DFT results

Crystal & Symmetry & System & Method & Remark & Result & observed \\
\hline
Cd1 Cs2 H6 Pb1 & Fm-3m & - & PBEsol+D3 & - & DOS near E$_{F}$ (about ±0.2 eV) 0.110 states/eV per atom & - \\
Nb$_{2}$Mo$_{2}$O$_{11}$ & #166 & - & DFT-LDA & - & electron effective mass 0.65 m_0 & - \\
SrCd$_{3}$O$_{4}$ & #221 & - & GGA-PBE & - & volume per atom 14.5 A^3/atom & - \\
Ni$_{2}$NCl & #115 & - & r²SCAN & - & DOS near E$_{F}$ (about ±0.2 eV) 0.361 states/eV per atom; average electron speed at the Fermi level 1.361 10⁵ m/s & - \\
ZnInGaTe$_{4}$ & #5 & biaxially strained by +1.5% in the (001) plane & r²SCAN & - & a-axis lattice constant 8.519 angstrom; b 12.54 angstrom; cell parameter along the c axis 6.080 angstrom; D$_{calc}$ 5.438 g/cm3; mean NN distance 2.683 angstrom; shortest bond length from In to its first coordination sphere 2.822 angstrom & - \\
GeSi2N4 & Pm & +1% biaxial strain in the (100) plane & GGA-PBEsol & - & volume per atom 11.3 A^3/atom & - \\
hcp La & P63/mmc & started as hcp & GGA-PBE & - & volume per atom 37.8 A^3/atom & La (Fm-3m): volume 37.03 Å³/atom (diffraction) \\
ordered Sn$_{0.3125}$Ge$_{0.0625}$Si$_{0.625}$ & #3 & (100)-plane biaxial strain: +2%, cell clamped out of plane & PET-MAD-S 1.6 (machine-learned potential) & - & total energy per atom referenced to zero strain 8.927 meV/atom; average in-plane stress (tensile positive) 2.796 GPa & - \\
In$_{2}$AlP$_{2}$As & #8 & - & PET-MAD-S 1.6+D3(BJ) (machine-learned potential) & - & volume per atom 24.3 A^3/atom & - \\
YGaO3 & R3c & - & GGA-PBE & without LO-TO splitting & top zone-centre optical mode 629 1/cm & - \\
hexagonal hafnium diboride & - & under an applied pressure of 12 GPa & GGA-PBEsol & - & c-axis resistivity–mean free path product 22.70 10⁻¹⁶ Ω m² & - \\
Sr2RhO4 & I4/mmm & - & RPBE & - & DOS near E$_{F}$ (about ±0.2 eV) 0.475 states/eV per atom; spin polarisation of the electronic states near the Fermi level -33.23 %; largest local magnetic moment (spin contribution) 0.553 Bohr magnetons & - \\
WSTe & #160 & biaxially strained by +0.5% in the (0001) plane & r²SCAN+rVV10 & - & volume per atom 21.7 A^3/atom & - \\
BaPbTi2O6 & P4/mmm & +2% biaxial strain in the (110) plane, other dimensions held & GGA-PBEsol & - & computed minimum direct band gap 1.870 eV & - \\
V$_{2}$TaTiC$_{4}$ & #13 & biaxially strained by +1.5% in the (100) plane & GFN1-xTB (tight binding) & doubtful: it relaxed to a cell whose proportions differ from the given one's by over 8% & volume per atom 8.4 A^3/atom & - \\
BaSrMg$_{4}$Bi$_{4}$ & #164 & uniaxial strain ∥ [1$\bar{1}$00]: -1.2% & GGA-PBEsol & - & electron effective mass 0.03 m_0 & - \\
Ba$_{2}$ScNbO$_{6}$ & #25 & - & rSCAN & - & formation energy per atom -3.42 eV per atom & - \\
PbSi7C4Ge4 & P3m1 & - & r²SCAN & - & DOS near E$_{F}$ (about ±0.4 eV) 0.236 states/eV per atom & - \\
RuCoSi$_{2}$ & #4 & - & GGA-PBEsol & - & DOS near E$_{F}$ (about ±0.2 eV) 0.598 states/eV per atom; spin polarisation of the electronic states near the Fermi level -12.54 %; largest local magnetic moment (spin contribution) 0.555 Bohr magnetons & - \\
nickel monosilicide & #59 & biaxially strained by -1.2% in the (100) plane & GGA-PBEsol & - & DOS near E$_{F}$ (about ±0.2 eV) 0.276 states/eV per atom; average electron speed at the Fermi level 5.698 10⁵ m/s; total energy per atom referenced to zero strain 2.035 meV/atom; average in-plane stress (tensile positive) -2.292 GPa & - \\
KNi$_2$O$_4$Rb$_3$ & Amm2 & - & HSE & - & net spin moment 0.40 μB/atom & - \\
tausonite (strontium titanate) & - & uniaxial strain ∥ [111]: +0.5% & DFT-LDA & - & a-axis lattice constant 3.857 angstrom; D$_{calc}$ 5.309 g/cm3; mean NN distance 2.087 angstrom; shortest bond length from Ti to its first coordination sphere 1.929 angstrom; distance from Ti to its farthest first-shell neighbor 1.929 angstrom; average strain perpendicular to the loading direction -0.126 % & unstrained SrTiO3 (cubic perovskite, Pm-3m): a = 3.905 Å (bulk); unstrained SrTiO3 (perovskite, Pm-3m): density 5.12 g/cm³ (from unit-cell volume) \\
zinc diselenite & #15 & - & PBE+D3(BJ) & doubtful & direction-averaged hole mass m$_{h}$ (harmonic mean) 1.860 m_0 & - \\
LaLuScAlO$_{6}$ & #146 & - & WC & - & electron effective mass 0.65 m_0 & - \\
NbWO$_{5}$ & #107 & - & r²SCAN & - & D$_{calc}$ 4.623 g/cm3; mean NN distance 1.868 angstrom; a-axis lattice constant 5.237 angstrom; cell parameter along the c axis 9.344 angstrom; average nearest-neighbor distance at the 5-coordinate Nb site 1.936 angstrom & - \\
YAlS$_{3}$ & #221 & under an applied pressure of 2.5 GPa & GGA-PBE & - & computed bandgap 0.00 eV & - \\
Cs$_{3}$CdBr$_{5}$ & #140 & at the lattice parameters of Cs$_{3}$ZnBr$_{5}$ & r²SCAN & doubtful & direction-averaged hole mass m$_{h}$ (harmonic mean) 2.341 m_0 & - \\
Ag4ClI3 & P3m1 & - & PET-MAD-S 1.6+D3(BJ) (machine-learned potential) & - & volume per atom 30.1 A^3/atom & - \\
ZrTi$_{2}$N$_{3}$ & #10 & uniaxial strain ∥ [010]: +1.2% & GGA-PBEsol & - & a-axis lattice constant 5.302 angstrom; b 3.107 angstrom; cell parameter along the c axis 7.487 angstrom; D$_{calc}$ 6.165 g/cm3; mean NN distance 2.141 angstrom; shortest bond length from Ti to its first coordination sphere 2.100 angstrom & - \\
zirconium monosilicide & #65 & - & GGA-PBE & - & volume per atom 18.2 A^3/atom & ZrSi (Cmcm): volume 17.49 Å³/atom (diffraction) \\
PtNi$_{4}$Si$_{10}$ & #166 & - & revPBE & - & formation energy per atom -0.30 eV per atom & - \\
AgBiCrMoO$_{8}$ & #82 & - & CHGNet 0.3.0 (machine-learned potential) & - & volume per atom 13.5 A^3/atom & - \\